First-principles data

Q: What does DD-r2SCANH give for rhombohedral Br3IrTe6 in R-3c?
A: The theoretical widest DOS gap near the Fermi level E_F is 1.713 eV and the theoretical HOMO-LUMO energy gap ΔE_HL is 1.713 eV.

Q: What does HSE06 give for a substitutional Pt impurity at the Ag site (Pt(Ag)) in tetragonal AgInY4 in P4/mmm (1 in 4)?
A: The density of electronic states g(E) within roughly 0.4 eV on either side of the Fermi level is 0.946 states/eV per atom.

Q: What does r²SCAN give for the (100) surface plane of tetragonal MoNi2Pt in I-4m2 (7.3 Å film) (remark: doubtful: the average over energy may be far from the value at the Fermi level itself, and can even change the other way)?
A: The density of electronic states g(E) within roughly 0.2 eV on either side of the Fermi level is 0.925 states/eV per atom.

Q: What does r2SCAN+SOC give for a neutral Sc-on-Rh antisite in MgScRhPt in F-43m (32-atom cell, from the pure elements)?
A: The ΔE_f is 1.6 eV.

Q: What does HSE06 give for a substitutional Co impurity at the Ni site (Co(Ni)) in alpha-K3NiO2 (1 in 4)?
A: The unit cell dimension a is 6.039 Å, the unit cell dimension c is 14.06 Å, the mean distance between the dopant and its 2 nearest neighbours is 1.756 Å and the relative change in volume per atom is 0.360 %.

Q: What does r2SCAN+D3(BJ) give for a two-dimensional (2D) nanosheet of orthorhombic ordered HfS0.5Se1.5 in Pmn2_1 (1 layer)?
A: The E_vac − E_VBM is 6.0 eV.

Q: What does HSE06 give for Ir7SbSi10 in P1 (far pair) (remark: doubtful: it includes the strain energy of another functional's geometry)?
A: The pairwise interaction energy ΔE_int (positive = repulsive) is -0.513 eV.

Task: estimate the r²SCAN result for orthorhombic Sc2Se2Te in Immm.
Answer: VRH shear modulus G 30.69 GPa, E_Hill 75.64 GPa, ν (Hill average) 0.232, longitudinal acoustic velocity (polycrystalline average) 4.370 km s⁻¹, polycrystalline shear wave velocity 2.580 km s⁻¹ and θ_D^el 283.5 K

Q: What does r2SCAN+rVV10 give for RuNi5 in Pmmn?
A: The net magnetization is 0.9 Bohr magnetons per atom.

Task: estimate the HSE06 result for the (10-10) surface plane of trigonal CoPt in P-3m1 (9.2 Å film) (remark: doubtful: the cells may differ in a second way, such as a distortion that only some of them made, so their differences needn't come from the stated change).
Answer: net magnetization 1.2 Bohr magnetons per atom

Task: estimate the r²SCAN result for tetragonal barium titanate in P4mm.
Answer: unit cell dimension a 3.981 Å and unit cell dimension c 4.086 Å
In the lab, it shows a = 3.992, c = 4.032 Å (tetragonal perovskite).

Q: What does PET-MAD-S 1.6 (machine-learned potential) give for CdHg3Sn2Si2P8 in C2?
A: The average volume per atom is 23 Å³/atom.

Task: estimate the PBEsol result for Au3Cu12Zn10Ag2 in Fmm2 (middle pair) (remark: doubtful).
Answer: pairwise interaction energy ΔE_int (positive = repulsive) -0.100 eV

Task: estimate the PBEsol result for Fe4CoNiSn6 in Immm.
Answer: ρ_calc 8.671 g/cm^3, mean nearest-neighbor separation 2.568 Å, unit cell dimension a 5.129 Å, lattice constant b 8.561 Å, unit cell dimension c 9.188 Å and mean separation ⟨d⟩ between cobalt and its 10 closest neighbors 2.617 Å

Q: What does HSE06 give for tetragonal CoGa3Ni2 in P4/mmm?
A: The density of electronic states g(E) within roughly 0.2 eV on either side of the Fermi level is 0.263 states/eV per atom.

Task: estimate the PET-OMat-S (machine-learned potential) result for B3 magnesium sulfide.
Answer: bulk elastic modulus 55 GPa
Experiment gives MgS (Fm-3m) a bulk modulus of 78.9 GPa (powder, high-pressure equation of state).

Task: estimate the LDA result for the (100) surface of TlInSe in C2/m (5.4 Å film).
Answer: E_vac − E_VBM 4.3 eV

Q: What does HSE12s give for the (0001) surface plane of rhombohedral BPd6Y2 in R-3m (4.6 Å film)?
A: The WF is 4.1 eV.

Task: estimate the PET-OMat-S (machine-learned potential) result for the (001) surface plane of padmaite (BiPdSe) (9.6 Å film).
Answer: surface energy σ 0.4 J/m^2

Task: estimate the LDA result for the (010) surface plane of orthorhombic Au5Ta in Amm2 (7.0 Å film) (remark: doubtful: it includes the strain energy of another functional's geometry).
Answer: surface energy σ 2.1 J/m^2

Task: estimate the r²SCAN result for monoclinic Ba6Ge4In3Zn in C2.
Answer: theoretical energy band gap 0.0 eV

Task: estimate the MACE-MPA-0 (machine-learned potential) result for monoclinic Co7V3 in C2/m.
Answer: average volume per atom 11 Å³/atom

Q: What does r²SCAN give for In substituting for Sn (site 1 of 3) in Ir5Sn7 in I4mm (1 in 21)?
A: The density of electronic states g(E) within roughly 0.4 eV on either side of the Fermi level is 0.365 states/eV per atom.

Q: What does PET-MAD-S 1.6 (machine-learned potential) give for the (100) surface of TaMo in C2/m (11.9 Å film)?
A: The surface energy σ is 3.1 J/m^2.

Task: estimate the HSE06 result for a substitutional Hf impurity at the Ti site (Hf(Ti)) in L12 Rh3Ti (1 in 8).
Answer: density of electronic states g(E) within roughly 0.4 eV on either side of the Fermi level 0.581 states/eV per atom

Task: estimate the HSE06 result for a substitutional Hf impurity at the Sn site (Hf(Sn)) in kesterite-type CZTSe (1 in 4).
Answer: theoretical widest DOS gap near the Fermi level E_F 1.083 eV and theoretical HOMO-LUMO energy gap ΔE_HL 1.083 eV
As measured, undoped Cu2ZnSnSe4 (I-4) has a band gap of 1.04 eV.

Q: What does r2SCAN+rVV10 give for the (101) surface of Ta4VMn5 in P4/mmm (5.9 Å film)?
A: The surface energy σ is 4.1 J/m^2.

Q: What does r²SCAN give for a substitutional Hf impurity at the Nb site (Hf(Nb)) (site 1 of 2) in rhombohedral CN2Nb3 in R32 (1 in 24)?
A: The unit cell dimension a is 5.233 Å, the unit cell dimension c is 16.48 Å, the mean distance between the dopant and its 6 nearest neighbours is 2.246 Å and the relative change in volume per atom is 0.405 %.

Q: What does HSE06 give for a substitutional Zr impurity at the Sr site (Zr(Sr)) in hexagonal Ga3Pd2Sr in P6/mmm (16.7% Zr)?
A: The density of electronic states g(E) within roughly 0.4 eV on either side of the Fermi level is 0.380 states/eV per atom.

Q: What does PBEsol give for the (10-11) surface plane of rhombohedral Ag2Li2P2Sr in R-3m (7.4 Å film)?
A: The E_vac − E_VBM is 3.4 eV.

Task: estimate the PBEsol result for orthorhombic AlAuMoTi in Pmmm.
Answer: density of electronic states g(E) within roughly 0.4 eV on either side of the Fermi level 0.647 states/eV per atom

Q: What does PBEsol give for In6Ga2PtO8 in Fm-3m?
A: The bulk elastic modulus is 138 GPa.